Task: estimate the PBE0@PBE result for a hexagonal CdSe(11-20) slab (6.4 Å thick).
Answer: theoretical smallest direct gap 3.288 eV
Experiment gives bulk CdSe (P63mc) a band gap of 1.7 eV (bulk).

Task: estimate the GGA-PBE result for a (11-20) film of KCaCO3F (about 8 Å thick, with S for the outermost O).
Answer: theoretical smallest direct gap 3.288 eV

Task: estimate the DFT-LDA result for r-BN (space group No. 160).
Answer: theoretical smallest direct gap 4.522 eV
As measured, BN (hexagonal layered, P63/mmc) has a smallest direct gap of 6.36 eV (film, 300 K, photocurrent excitation spectroscopy).

Task: estimate the r²SCAN result for C7Si (space group No. 156).
Answer: theoretical smallest direct gap 3.488 eV

Task: estimate the r²SCAN result for a Cd2Zn3S4Se(11-20) slab (space group No. 160) (4.0 Å thick).
Answer: theoretical smallest direct gap 2.763 eV

Task: estimate the HSE result for a (11-20)-oriented film of AlSb (~11 Å thick, outermost Sb replaced by P).
Answer: theoretical smallest direct gap 2.013 eV

Q: What does revPBE+D3 give for CsCl-type CsI (space group No. 221)?
A: The theoretical smallest direct gap is 3.974 eV.
In the lab, it shows a band gap of 6.4 eV.

Q: What does GGA-PBEsol give for the (110) surface of BeTe (space group F-43m) (6.0 Å film)?
A: The theoretical smallest direct gap is 1.725 eV.
Experiment gives bulk BeTe (F-43m) a smallest direct gap of 4.1 eV (298 K).

Task: estimate the HSE06@PBE result for a two-dimensional crystal of CaCdBr4 (space group No. 10) (2L).
Answer: theoretical smallest direct gap 4.427 eV

Q: What does GGA-PBEsol give for the (100) surface of GeSiN2O (space group P21) (14.4 Å film)?
A: The theoretical smallest direct gap is 3.059 eV.

Q: What does HSE06@PBE give for a MgZnO2(11-20) slab (space group No. 160) (6.5 Å thick)?
A: The theoretical smallest direct gap is 3.792 eV.
As measured, MgZnO2 (alloy, P63mc) has a band gap of 4.5 eV (film).

Task: estimate the HSE result for the (100) surface of Al2O3 (space group Pbcn) (14.2 Å film).
Answer: theoretical smallest direct gap 5.694 eV
Experimentally, bulk Al2O3 (alpha (corundum), R-3c) has an optical gap of 8.7 eV (optical absorption).

Task: estimate the PBE0@PBE result for an InAl2N3(11-20) slab (space group No. 156) (9.8 Å thick).
Answer: theoretical smallest direct gap 2.855 eV

Task: estimate the HSE06@PBE result for InGaP2 (space group No. 31).
Answer: theoretical smallest direct gap 1.837 eV
Measurements on InGaP2 (alloy, F-43m) find a band gap of 1.9 eV (295 K).

Q: What does PBE+D3(BJ) give for a wurtzite-derived ZnSiN2(010) slab (9.5 Å thick)?
A: The theoretical smallest direct gap is 2.745 eV.

Q: What does HSE06@PBE give for ilmenite-type MgGeO3?
A: The theoretical smallest direct gap is 5.827 eV.
As measured, MgGeO3 (Pbca) has an optical gap of 5.68 eV (polycrystal, 295 K, diffuse reflectance).

Task: estimate the HSE06@PBE result for the (110) surface of rock-salt SrS (space group Fm-3m) (12.7 Å film).
Answer: theoretical smallest direct gap 3.137 eV
Experimentally, bulk SrS (NaCl type, Fm-3m) has a smallest direct gap of 4.83 eV (single crystal, 2 K, direct gap at X point).

Task: estimate the GGA-PBEsol result for VCoSi (space group No. 216).
Answer: theoretical smallest direct gap 1.027 eV

Q: What does GGA-PBEsol give for the (10-10) surface of Cd3SSe2 (space group P-3m1) (6.8 Å film)?
A: The theoretical smallest direct gap is 0.485 eV.

Task: estimate the r²SCAN result for MoSTe (space group R3m).
Answer: theoretical smallest direct gap 1.619 eV

Task: estimate the PBE0@PBE result for a two-dimensional crystal of Sb2Se2Te (space group No. 166) (3L).
Answer: theoretical smallest direct gap 1.050 eV

Task: estimate the WC result for a Cd2SeTe(11-20) slab (space group No. 156) (11.3 Å thick).
Answer: theoretical smallest direct gap 1.172 eV

Task: estimate the HSE result for PdSeS (space group No. 29).
Answer: theoretical smallest direct gap 1.468 eV
Measurements on PdSeS (alloy, Pbca) find a band gap of 0.65 eV.

Task: estimate the PBE+D3 result for a wurtzite ZnS(10-10) slab (6.6 Å thick).
Answer: theoretical smallest direct gap 2.445 eV
When bulk ZnS (2H, P63mc) is measured, the band gap is 3.91 eV (2 K, gap at Gamma).

Task: estimate the GGA-PBEsol result for a (001)-oriented film of CaO (~14 Å thick, outermost Ca replaced by Sr).
Answer: theoretical smallest direct gap 2.017 eV

Q: What does HSE give for a thortveitite-type Mg2As2O7(110) slab (5.2 Å thick) (remark: doubtful: the cells may differ in a second way, such as a distortion that only some of them made, so their differences needn't come from the stated change)?
A: The theoretical smallest direct gap is 4.942 eV.

Q: What does PBE0@PBE give for the (010) surface of Ta2O5 (space group Cmmm) (13.0 Å film)?
A: The theoretical smallest direct gap is 4.451 eV.
When bulk Ta2O5 (Amm2) is measured, the band gap is 4.0 eV (powder, diffuse reflectance).

Task: estimate the GLLB-SC result for a sheet of SnGeSe2 (space group Pmc21) (2 layers).
Answer: theoretical smallest direct gap 1.662 eV

Task: estimate the PBE+D3(BJ) result for a two-dimensional crystal of Bi2Sb4Te9 (space group No. 12) (thickness 1 layer).
Answer: theoretical smallest direct gap 0.992 eV

Task: estimate the HSE06@PBE result for a Zn5Se3Te2(100) slab (space group No. 44) (4.1 Å thick).
Answer: theoretical smallest direct gap 3.320 eV

Q: What does rev-vdW-DF2 give for a two-dimensional crystal of alpha-GeSe (4L)?
A: The theoretical smallest direct gap is 0.878 eV.
In experiments on GeSe (Pnma), the smallest direct gap is 1.52 eV (nanostructure, 4 layers, diffuse reflectance).

Task: estimate the HSE06@PBE result for a (100) film of ZrO2 (about 8 Å thick, with S for the outermost O).
Answer: theoretical smallest direct gap 3.124 eV